Simulation summary

trigonal AlGaN₂ [P3m1, No. 156], +1.2% uniaxial deformation along [11-20]; DFT (PBEsol); V/N 11.0 Å^3/atom
CoPtCu3Al3 [P4mm]; PBEsol+SOC; net spin moment 0.07 μ_B/atom
rhombohedral Ti₂V₂C₃N [R-3m, No. 166]; PBEsol+DMFT; calculated band gap 0.00 eV
hexagonal Ni₇Pd₂ [P-62m, No. 189]; DFT (PBEsol); length of lattice vector a 6.923 Å; lattice parameter c 2.522 Å; density 9.896 g/cc; nearest-neighbor distance averaged over all atoms 2.407 Å
Mn2RuAuSb2 [P-4m2]; PET-OMat-S (machine-learned potential); V/N 20.2 Å^3/atom
monoclinic Cs₂Hg₂Te₃ [C2/m, No. 12]; DFT (PBEsol); calculated minimum direct band gap 0.246 eV
orthorhombic In₄AlP₄Sb [Imm2, No. 44]; DFT (LDA) (remark: doubtful: the gap is so narrow that the bands may be inverted); hole eff. mass (directional harmonic avg.) 0.079 m0
rhombohedral SnGe₃S₄ [R-3m, No. 166], in the SnGe₃Se₄ lattice; HLE17; calculated minimum direct band gap 0.780 eV; vs experiment: Ge0.75Sn0.25S (Pnma): smallest direct gap 1.43 eV (nanostructure, diffuse reflectance)
orthorhombic Au₂Ag₆Bi [Immm, No. 71]; DFT (PBEsol); V/N 18.1 Å^3/atom
rhombohedral KTlMnSnI₆ [R3, No. 146], in the TlAgMnSnI₆ lattice; hybrid DFT (HSE06); calculated band gap 2.08 eV
ZnI₂, sheet; DFT (r2SCAN); electron affinity 3.97 eV
rhombohedral CBrN [R3m, No. 160]; r²SCAN+D3(BJ); hole eff. mass (directional harmonic avg.) 1.658 m0
cubic Fe₄PtPd [F-43m, No. 216], +2% uniaxial deformation along [001]; PBEsol+DMFT; highest long-lived on-site d-electron moment in the paramagnetic (PM) phase 2.026 μB; largest instantaneous d-electron local moment 2.471 μB
tetragonal CSe₂ [P4₂/mnm, No. 136], P = 3 GPa, starting from P41212; rVV10; enthalpy relative to the P42/mnm phase -0.27 meV per atom
trigonal NaLiSc₂S₄ [P3m1, No. 156], at p = 4 GPa; evGW0@r²SCAN; calculated band gap 3.26 eV
tetragonal CTe₂ [P4₂/mnm, No. 136], at p = 1.5 GPa; HSE06+D3; volume strain εV -19.87 %
Hg2ZnSeTe2 [P3m1], at 6 GPa; TASK; median optical transition energy 4.308 eV
monoclinic PtCo₂NiGe₄ [Pm, No. 6]; r²SCAN+rVV10; density of states N(E) averaged over approximately EF ± 0.2 eV 0.260 states/eV per atom
rhombohedral SiGe₄ [R-3m, No. 166], at p = 4.5 GPa; GW (G0W0 from HSE06); calculated band gap 0.93 eV; vs experiment: Ge0.8Si0.2 (diamond, random alloy, Fd-3m) at ambient pressure: band gap 0.85 eV (300 K)
KAuH3 [I4/mmm]; DFT (r2SCAN); formation energy from the elements -0.24 eV per atom
hexagonal CrS [P6₃/mmc, No. 194], (0001) biaxial strain, ε = +2.4%; hybrid DFT (HSE06); calculated band gap 0.00 eV
monoclinic Tl₄CdHgS₄ [P2/m, No. 10]; DFT (r2SCAN); extinction coefficient at 193 nm 1.867
orthorhombic MgZnS₂ [Pmc2₁, No. 26], -3.6% uniaxial deformation along [010]; HSE06+BSE; refractive index at λ = 589 nm from the Bethe–Salpeter equation 2.403
trigonal CsGeO₆Cl [P312, No. 149], -1.6% uniaxial deformation along [11-20]; hybrid DFT (HSE06); length of lattice vector a 4.726 Å; lattice parameter c 6.817 Å; density 4.295 g/cc; nearest-neighbor distance averaged over all atoms 1.831 Å; shortest Cs nearest-neighbour distance 3.005 Å; largest Cs–ligand distance in the first coordination shell 3.020 Å
tetragonal Y₂W [I4/mmm, No. 139], at p = 4 GPa; DFT (PBEsol) (remark: doubtful: it relaxed to a cell whose proportions differ from the given one's by over 8%); lowest optical phonon frequency at Γ (imaginary shown as negative) 110.9 1/cm
cubic Sc₃GeN [Pm-3m, No. 221], at p = 3 GPa; DFT (LDA); V/N 15.2 Å^3/atom
monoclinic Pb₅Si₄C₃ [Pm, No. 6]; PET-OMat-S (machine-learned potential) (remark: without LO-TO splitting); top zone-centre optical mode 1382 1/cm
monoclinic TaTiSi₄ [P2/c, No. 13], (100) biaxial strain, ε = +1.5%; OFR2; density of states N(E) averaged over approximately EF ± 0.4 eV 0.304 states/eV per atom
cubic Ir₇Sn [Fm-3m, No. 225]; DFT (LDA); V/N 14.5 Å^3/atom
rhombohedral SrIn [R-3m, No. 166], starting from the CuPt-type structure; PET-OMAD-S (machine-learned potential); V/N 34.5 Å^3/atom
tetragonal HfZrNb₂Ga₂ [P4/mmm, No. 123]; DFT (r2SCAN); density of states N(E) averaged over approximately EF ± 0.4 eV 0.736 states/eV per atom
monoclinic RhMnSe₄ [C2/m, No. 12]; SOGGA (remark: doubtful: it includes the strain energy of another functional's geometry); formation energy from the elements -0.40 eV per atom